Within r2SCAN meta-GGA, Bi substituting for Ge (site 3 of 3) in Ge3Si3N8 [Cc] (1 in 6) is found to have a largest spin moment on one atom of 0.178 μB.

Within PW91, the point defect Zn_{Ga} (site 2 of 3) in Ga3Nb3N8 [Pm, #6] (1 of 6 replaced) is found to have a largest spin moment on one atom of 0.159 μB.

Within LAK, nickel orthotitanate (Ni2TiO4) [Fd-3m, #227] is found to have a largest spin moment on one atom of 1.652 μB.

Within DFT (PBEsol), copper metavanadate (CuV2O6) [P-1, #2] is found to have a largest spin moment on one atom of 0.554 μB. As measured, it has an ordered moment of 0.72 μB (for Cu, assuming one of two possible magnetic structures, extrapolated to 0 K, by neutron diffraction, on a powder).